DFT results

crystal; space group; system; method; remark; result; experiment
Ni1 Te1; R-3m; -; r²SCAN+rVV10; -; "exfoliation energy 36.2 meV/Å²; exfoliation energy without the dispersion term 17.12 meV/Å²"; -
Ga2 N1 V3; P4132; (211) surface plane; DFT-r2SCAN; -; work function 3.94 eV; -
MnPS3; C2/m; -; r²SCAN+rVV10; -; volume 20.4 Å³ per atom; -
Ag40 O32 Si7 Zr1; Cm; -; r²SCANh; -; theoretical band gap 1.54 eV; -
La3IrPt; R3; -; DFT-r2SCAN; -; energy of formation -0.90 eV per atom; -
Fe1 Na1 O2; Pna21; -; r²SCAN+U; -; "largest atomic moment 3.70 μB; magnetisation 0.00 T; lead of parallel spins over the best other order -281.6 meV per magnetic atom"; "ordered moment = 4.2 μB (β, for Fe, 290 K); Fe1 Na1 O2 (R-3m): saturation moment per atom = 1.25 μB (in a saturating field, pulsed-field magnetization to 25 T)"
Sc7TiB16; P6/mmm; -; DFT-r2SCAN; -; volume 9.8 Å³ per atom; -
B2 Nb2 Ru1; P4/mnc; Cl interstitial; DFT-r2SCAN; -; "binding energy of one added Cl atom -5.75 eV; volume that one added Cl atom takes up 17.2 Å³; change of the cell's net moment with one Cl atom added 0.00 μB"; -
Mg3Au2Cd; P-3m1; neutral Mg vacancy; DFT-r2SCAN; -; change of the net moment by a vacancy 0.00 μB; -
CaCd2As2; P-3m1; -; DFT-r2SCAN; -; energy of formation -0.75 eV per atom; -
CdZn4Se5; R3m; -; HSE06 with spin-orbit coupling where it matters, averaged at 300 K, over all directions; -; mean hole mass in HSE06 0.64 mₑ; -
Lu7 O32 W1 Y8; P1; -; DFT-r2SCAN; -; energy of formation -3.14 eV per atom; -
Zr8O3N; C2/m; -; DFT-r2SCAN; 55% if the elements aren't told apart; share of the equilibrium shape on its main form of face 40 %; -
Br2 Er2 O5 Ra3; I4/mmm; -; DFT-r2SCAN; -; energy of formation -3.20 eV per atom; -
Zr3Pt3Sb4; I-43d; Sn on Sb's site; the study of a defect (r²SCAN, along one configuration coordinate); -; "defect's Huang-Rhys factor 6.5; room-temperature width of the acceptor's emission band 0.19 eV"; -
RuNbO4; I41md; -; DFT-r2SCAN; -; "elongation of the equilibrium shape 1.31; flatness of the equilibrium shape 1; share of the equilibrium shape on its main form of face 54 %; mean surface energy of the equilibrium shape 1.26 J/m²; formation energy of a 5 nm particle -1.996 eV per atom; sphericity of the equilibrium shape 0.89"; -